Computed values

Compound, Space group, Case, experiment, Theory, Remark, Result
AuAg2CuIn, "R3m, #160", -, -, r²SCAN, -, cell volume per atom 17.4 Å3/atom
Hg3ZnS2Se2, P3m1, -, -, PBEsol, -, crystal density 7.219 g/cm3; mean nearest-neighbour distance 2.511 Å; length of lattice vector a 4.139 Å; unit cell dimension c 13.79 Å; average nearest-neighbor distance at the 4-coordinate Hg site 2.591 Å
CdZnSn4O10, "Amm2, #38", -, -, MACE-MPA-0 (machine-learned potential), -, formation energy from the elements -1.65 eV/atom
Pb3SSe2, Immm, +1.2% biaxial strain in the (001) plane, -, PBE, -, strain-induced change in total energy 2.346 meV atom⁻¹; average in-plane stress (σxx + σyy)/2 (tensile > 0) 1.058 GPa
NbMoN2, "Pmm2, #25", -, -, MACE-MPA-0 (machine-learned potential), -, formation energy from the elements -0.68 eV/atom
Cd4S2SeTe, "P3m1, #156", -, -, MACE-MPA-0 (machine-learned potential), -, formation energy from the elements -0.57 eV/atom
Ti3Sb, "Pm-3n, #223", -, volume = 17.76 Å³/atom (diffraction), SevenNet-l3i5 (machine-learned potential), -, cell volume per atom 17.8 Å3/atom
Zn6SeSTe4, "P3, #143", -, -, PBE, doubtful: it includes the strain energy of another functional's geometry, formation energy from the elements -0.53 eV/atom
KLiBi2O6, "R32, #155", under 9 GPa, -, PBEsol, -, computed lowest direct bandgap 0.469 eV
Cu4In3AlO8, "P2/m, #10", -, -, HSE06, -, computed lowest direct bandgap 2.058 eV
KCuF2, "P4/mmm, #123", -, -, SevenNet-l3i5 (machine-learned potential), -, second-order elastic constant C44 13.36 GPa; Poisson's ratio (Voigt–Reuss–Hill average) 0.333
potassium hydrogen fluoride, "I4/mcm, #140", biaxially strained by -1.2% in the (110) plane, unstrained KHF2 (I4/mcm): volume = 13.68 Å³/atom (diffraction), PET-OMAD-S (machine-learned potential), -, cell volume per atom 13.1 Å3/atom
CdZnSSe, P3m1, -, "Cd0.5Zn0.5S0.5Se0.5 (wurtzite, P63mc): band gap = 2.45 eV (film, 300 K, optical transmission)", PW91, -, computed lowest direct bandgap 1.183 eV
Cs2Zn2Cl3Br3, "P-6m2, #187", "(10-10) plane strained biaxially by +2.4%, remaining dimensions unchanged", -, PBE0@PBE, -, computed lowest direct bandgap 5.388 eV
berlinite (aluminum orthophosphate), -, -, "a = 4.94, c = 10.95 Å (α), density = 2.56 g/cm³ (trigonal, single crystal, 298 K)", PBEsol, -, length of lattice vector a 4.987 Å; unit cell dimension c 11.03 Å; crystal density 2.557 g/cm3; mean nearest-neighbour distance 1.570 Å; shortest Al–X distance (X in the first shell) 1.743 Å; longest center-to-vertex distance in the Al coordination polyhedron 1.749 Å
Ti2ZrMoC4, "C2/m, #12", biaxially strained by -1% in the (001) plane, -, PBEsol, -, N(E) within ~0.2 eV of EF 0.343 states/eV per atom